EuFCl (space group #129) by PBEsol => lattice constant a 4.020 Å, unit-cell parameter c 6.909 Å, volumetric mass density 6.139 g/cm^3, average nearest-neighbour interatomic distance 2.651 Å; vs measured: a = 4.098 Å (PbFCl type)
cesium zinc bismuth arsenide (CsZn4BiAs2) (space group #123) by PET-OMat-S (machine-learned potential) => volume per atom 26.3 Å3/atom
RbK2I3 (space group P-3m1) by PBEsol => lowest zone-center optical phonon frequency (negative if imaginary) 40.27 cm⁻¹, orientationally averaged electronic relative permittivity εr,∞ 2.927, mean long-wavelength refractive index 1.711, birefringence Δn (ne − no) 0.001
Ta-Pb compound Ta2Pb (space group #63) by SG4 => calculated band gap 0.00 eV
Ta-W-Mo compound Ta2W4Mo (space group #166) by HSE06 (remark: without LO-TO splitting) => maximum zone-center phonon frequency (no LO-TO splitting) 248 cm⁻¹
calcium scandium oxide (CaSc2O4) (space group #227) by LDA (remark: doubtful: it includes the strain energy of another functional's geometry) => E_f -3.74 eV atom⁻¹
CuPt-ordered In0.5Al0.5P (space group #160), +2% [0001] uniaxial strain by r2SCAN => calculated band gap 1.56 eV; vs measured: In0.5Al0.5P (alloy, F-43m): smallest direct gap = 2.61 eV (film, 6e+17 carriers per cm³, p-type cladding layer in laser structure, photoreflectance)
PbCd4SeTe4 (space group #139) by rev-vdW-DF2 => average DOS within approximately ±0.2 eV of the Fermi level 0.379 states/eV per atom
strontium zinc silicide (SrZnSi3) (space group #107) by rev-vdW-DF2 => volume per atom 19.4 Å3/atom
W4Si3C (space group #42) by r2SCAN => average DOS within approximately ±0.4 eV of the Fermi level 0.327 states/eV per atom, Γ-point frequency of the computational cell's topmost phonon branch 496.1 cm⁻¹, E_mix (ref. WC and WSi, both P-6m2) 276.3 meV per atom
NbAlN2 (space group I41/amd) by r2SCAN+rVV10 => average DOS within approximately ±0.2 eV of the Fermi level 0.206 states/eV per atom
ordered MgSn0.5Ge0.5S3 (space group #146) by PBEsol (remark: without LO-TO splitting) => maximum zone-center phonon frequency (no LO-TO splitting) 356 cm⁻¹
Ba-Sc-Pd-Ga compound BaScPd2Ga2 (space group #164) by HSE06 => lowest zone-center optical phonon frequency (negative if imaginary) 52.85 cm⁻¹
Hf2IrPd (space group Fm-3m), on the lattice of Hf2MnPd by mTASK => average DOS within approximately ±0.2 eV of the Fermi level 0.632 states/eV per atom, ⟨vF⟩ 5.758 10⁵ m/s
Ta-W-Ti compound Ta3W2Ti (space group #123) by PET-OMat-S (machine-learned potential) => volume per atom 17.3 Å3/atom
scheelite ZrGeO4 by PET-OMAD-S (machine-learned potential) (remark: without LO-TO splitting) => maximum zone-center phonon frequency (no LO-TO splitting) 760 cm⁻¹; vs measured: highest zone-centre phonon = 802 cm⁻¹ (powder, Raman spectroscopy)
SrMgLa2 (space group Fm-3m) by BLYP (remark: without LO-TO splitting) => maximum zone-center phonon frequency (no LO-TO splitting) 135 cm⁻¹
TiSSe (space group P3m1) by rVV10 (remark: without LO-TO splitting) => maximum zone-center phonon frequency (no LO-TO splitting) 354 cm⁻¹
Ca3SiO (space group Imma), -3.6% uniaxial strain along [010], other dimensions held by PET-MAD-S 1.6 (machine-learned potential) => lowest zone-center optical phonon frequency (negative if imaginary) 19.74 cm⁻¹
LaAu (space group Cmcm), on the lattice of LaNi by HISS+SOC => calculated band gap 0.00 eV
Na2YBiTe4 (space group P2/m) by r2SCAN => calculated Eg (direct) 1.853 eV
Hg2ZnSeTe2 (space group #44), under 3 GPa pressure by Stillinger-Weber (force field) (remark: without LO-TO splitting) => maximum zone-center phonon frequency (no LO-TO splitting) 309 cm⁻¹
GaPbIO6 (space group #149), (0001)-plane biaxial strain: -0.5% by r2SCAN => lattice constant a 5.128 Å, unit-cell parameter c 5.464 Å, volumetric mass density 6.670 g/cm^3, average nearest-neighbour interatomic distance 1.972 Å, minimum distance from Ga to its nearest neighbors 1.979 Å, longest Ga bond length in the first coordination shell 1.979 Å
ordered Zr0.5Ti0.5NbN2 (space group #25) by HSE06 => calculated band gap 0.00 eV
ordered CdS0.4Se0.4Te0.2 (space group #160) by vdW-DF-C09 => volume per atom 28.2 Å3/atom
ordered BeTe0.75Se0.25 (space group #38), (010)-plane biaxial strain: +2% by HSE06 => volume per atom 22.5 Å3/atom
ordered Sn0.25Ge0.75Se0.25Te0.75 (space group #6), (001)-plane biaxial strain: -1% by r2SCAN+rVV10 => lowest zone-center optical phonon frequency (negative if imaginary) 24.43 cm⁻¹
Zr-Pd-Cd compound ZrPd2Cd (space group #225) by MS2 => volume per atom 17.4 Å3/atom
cubic PtBi2 by r2SCAN => volumetric mass density 13.13 g/cm^3, average nearest-neighbour interatomic distance 2.799 Å, lattice constant a 6.769 Å, average distance from the Bi site to its first coordination shell 2.799 Å; vs measured: density = 13.526 g/cm³ (pyrite, 298 K), a = 6.7 Å (298 K, X-ray powder diffraction)
cadmium zinc mercury selenide (Cd4ZnHgSe6) (space group #8) by LDA => E_f -0.49 eV atom⁻¹
cesium indium sulfide (CsInS2) (space group #140) by optB88-vdW => effective mass of electrons 0.31 m_0
Ba3CaN2O (space group #123) by PBEsol => volume per atom 23.7 Å3/atom